With HSEsol, we obtain for CsIn(AsO4)F (Pna21) a volume of 17.0 Å³ per atom. With r²SCAN, we obtain for MnAl3Ge (Cmcm) a volume of 17.2 Å³ per atom. With r²SCAN, we obtain for MoRh2Cu (P63/mmc) a volume of 13.8 Å³ per atom. When V2O5 (Pmmn) is measured, the volume is 12.65 Å³/atom (diffraction). With r²SCAN, we obtain for vanadium pentoxide (V2O5) (Pnma) a volume of 12.9 Å³ per atom. Calculations on SrAgAl (Cmcm) with r²SCAN yield a volume of 24.6 Å³ per atom. Calculations on Nb3As4 (C2/m) with r2SCAN+rVV10 yield a volume of 17.7 Å³ per atom. Calculations on ZnW2O5 (P1) with r²SCAN yield a volume of 11.1 Å³ per atom. With r²SCAN, we obtain for Cr2Ru3Al (P-3m1) a volume of 13.2 Å³ per atom.